formula & symmetry & functional & volume [Å³/atom] & expt. \\
\hline
SrGa2O4 & Pmmn & PBE0 & 13 & SrGa2O4 (P21/c): volume 14.42 Å³/atom (diffraction) \\
Sr2MgOsO6 & I4/m & r2SCAN & 12 & - \\
YThGeAs & R3m & r2SCAN+rVV10 & 26 & - \\
Ba7Ni2O9 & Fm-3m & r2SCAN+U & 19 & - \\
Na3PO4 & P-43n & r2SCAN & 13 & - \\
Ti4AlSiN2 & Pmma & r2SCAN & 13 & - \\
SrNiO2 & Cmcm & r2SCAN+U & 14 & volume 14.34 Å³/atom (diffraction) \\
PtHfO4 & P2/m & r2SCAN & 14 & - \\
Pd3Si2 & P2_1/m & r2SCAN & 15 & - \\
AlBS3 & Cc & r2SCAN+rVV10 & 18 & - \\
Cu2In2TeS3 & C2 & r2SCAN+rVV10 & 23 & - \\
zircon-type HfSiO4 & - & r2SCAN & 11 & volume 10.73 Å³/atom (diffraction) \\
KAsP2O7 & P-1 & r2SCAN & 14 & - \\
Sn4PS2Cl & C2 & r2SCAN+rVV10 & 26 & - \\
ScAlCO & P6_3mc & r2SCAN+rVV10 & 12 & ScAlCO (R-3m): volume 11.55 Å³/atom (293 K, diffraction) \\
InAlP2 & P3m1 & LAK & 24 & - \\